Computed values

Compound	Symmetry	System	Theory	Remark	Result	expt.
TiSi4TaC6	P3m1	+2.4% biaxial strain in the (10-10) plane, other dimensions held	DFT (LDA)	doubtful: the average over energy may be far from the value at the Fermi level itself, and can even change the other way	density of states within about 0.4 eV of the Fermi level 0.191 states/eV per atom	-
Mg₃BeTe₃S	Cm	-	DFT (PBEsol)	-	static dielectric constant 8.2	-
HfZrTiS2Se4	Cm	-	r²SCAN+D3(BJ)	doubtful: the cell and its end members may not have kept one structure	energy of mixing from Hf2TiS2Se4 and Zr2TiS2Se4 in the C2/m structure 0.122 meV/atom	-
Sc₄PAsBi₂	P2/m	at 1.5 GPa	DFT (PBEsol)	-	lowest optical phonon at the zone centre (negative if imaginary) 65.00 cm⁻¹	-
Nb₂Mg₃O₈	C2/m	-4.5% uniaxial strain along [001], other dimensions held	hybrid DFT (HSE06)	-	lowest optical phonon at the zone centre (negative if imaginary) 129.3 cm⁻¹	-
B2 ruthenium aluminide	-	-0.75% biaxial strain in the (110) plane	hybrid DFT (HSE06)	-	volume 13.0 Å³ per atom	unstrained RuAl (Pm-3m): volume 13.39 Å³/atom (diffraction)
Cd₃SSeTe	Cm	-	DFT (LDA)	-	volume 28.3 Å³ per atom	-
InCdCrF₆	P312	-	LAK	doubtful: it includes the strain energy of another functional's geometry	formation energy -2.76 eV per atom	-
CuAuZnGeSe4	I-4	-	PET-MAD-S 1.6 (machine-learned potential)	-	volume 23.1 Å³ per atom	-
Mn₃CuN (manganese copper nitride)	P-4m2	-	MACE-MPA-0 (machine-learned potential)	doubtful	highest zone-centre vibration of the computed cell 645.3 cm⁻¹	-
AuAgS	P2₁/m	+2% biaxial strain in the (100) plane	MN15-L	-	theoretical smallest direct gap 0.250 eV	-
CdCu2ZnO4	P-42m	-	hybrid DFT (HSE06)	-	formation energy -0.88 eV per atom	-
Ni₂SrSb₂	P-3m1	-	DFT (r2SCAN)	-	volume 23.5 Å³ per atom	-
Ga₄HgP₄Se	R3m	+1.5% biaxial strain in the (0001) plane, other dimensions held	hybrid DFT (HSE06)	without LO-TO splitting	highest zone-center phonon frequency 373 cm⁻¹	-
Au₂AsPO₈	C2	+3.6% uniaxial strain along [010]	hybrid DFT (HSE06)	-	theoretical band gap 3.58 eV	-
RbHS (rubidium hydrosulfide)	P2₁/m	on the lattice of KHS	hybrid DFT (HSE06)	-	theoretical smallest direct gap 4.578 eV	-